Computed values

Calculations on Tl3PaPu3Se8 (space group R-3m) with r2SCAN+rVV10 yield a calculated E_g (direct) of 0.27 eV and a calculated band gap with SOC of 0.20 eV.
Calculations on magnesium gallium selenide (space group #121) with hybrid DFT (HSE06) yield a calculated E_g (direct) of 2.21 eV, a calculated band gap with SOC of 2.08 eV and a calculated E_g^dir (with SOC) of 2.08 eV. As measured, MgGa2Se4 (defect chalcopyrite-like, tetragonal, I-4) has a band gap of 2.96 eV (powder, 300 K, UV-Vis-NIR diffuse reflectance).
Calculations on TlYSiS4 (space group P21/m) with r2SCAN+rVV10 yield a calculated E_g (direct) of 2.84 eV and a calculated band gap with SOC of 2.68 eV.
Calculations on C2H12GaN2O11P3 (space group #9) with r2SCAN+rVV10 yield a calculated E_g (direct) of 5.73 eV.
With hybrid DFT (HSE06), we obtain for RbSbS2 (space group #2) a calculated E_g (direct) of 2.71 eV, a calculated band gap with SOC of 2.67 eV and a calculated E_g^dir (with SOC) of 2.69 eV.
With hybrid DFT (HSE06), we obtain for BaPtAs2O8 (space group #12) a calculated E_g (direct) of 3.52 eV, a calculated band gap with SOC of 3.44 eV and a calculated E_g^dir (with SOC) of 3.60 eV.
With GW (G0W0@r2SCAN), we obtain for ZnSO4·H2O (space group C2/c) a calculated E_g (direct) of 8.11 eV, a quasi-particle pole strength at the valence band top of 0.81, a Z_CBM of 0.86, a calculated band gap with SOC of 8.11 eV and a calculated E_g^dir (with SOC) of 8.11 eV.
Calculations on GaYBaS4 (space group #11) with hybrid DFT (HSE06) yield a calculated E_g (direct) of 2.87 eV and a calculated band gap with SOC of 2.65 eV.
Calculations on PrH2Cl (space group R-3m) with r2SCAN+rVV10 (remark: 4f levels left out) yield a calculated E_g (direct) of 2.30 eV.
Calculations on NpSr2CsO5 (space group #71) with hybrid DFT (HSE06) yield a calculated E_g (direct) of 3.32 eV.
With hybrid DFT (HSE06), we obtain for RbLiLu2O4 (space group Cmcm) a calculated E_g (direct) of 5.28 eV, a calculated band gap with SOC of 5.25 eV and a calculated E_g^dir (with SOC) of 5.27 eV.
With hybrid DFT (HSE06), we obtain for MnPbRb2Cl6 (space group #225) a calculated E_g (direct) of 4.08 eV and a calculated band gap with SOC of 3.54 eV.
Calculations on MgBi2Te4 (space group #166) with hybrid DFT (HSE06) yield a calculated E_g (direct) of 1.18 eV, a calculated band gap with SOC of 0.12 eV and a calculated E_g^dir (with SOC) of 0.12 eV.
Calculations on MoC3OS2Cl7 (space group Pc) with hybrid DFT (HSE06) yield a calculated E_g (direct) of 2.46 eV.
With hybrid DFT (HSE06), we obtain for Tl2TiS4 (space group Pbca) a calculated E_g (direct) of 2.05 eV, a calculated band gap with SOC of 1.98 eV and a calculated E_g^dir (with SOC) of 2.01 eV.
With hybrid DFT (HSE06), we obtain for Ce4Si3S12 (space group #161) a calculated E_g (direct) of 3.00 eV. Experimentally, it has a band gap of 2.38 eV (trigonal).